Formula & Space group & System & experimental value & Functional & Remark & Result \\
\hline
VRuPdAu & Pmmm, #47 & - & - & PBEsol & - & bulk elastic modulus 236 GPa \\
TiNbVW & F$\bar{4}$3m, #216 & under 6 GPa & - & MACE-MPA-0 (machine-learned potential) & - & lowest q = 0 optical phonon frequency ν$_{opt}$ (minus sign if imaginary) 167.5 cm⁻¹ \\
BaSrCa$_2$O$_2$S$_2$ & P3m1, #156 & - & - & r2SCAN & doubtful & hole conductivity effective mass (directional harmonic mean) 7.438 m_0 \\
CdZnSe2 & R3m & -1% biaxial strain in the (0001) plane & unstrained CdZnSe2 (alloy, F-43m): band gap = 2.1 eV (experimental value quoted from Adachi's 2009 compilation) & HSE06 & - & calculated VBM–CBM gap 1.69 eV \\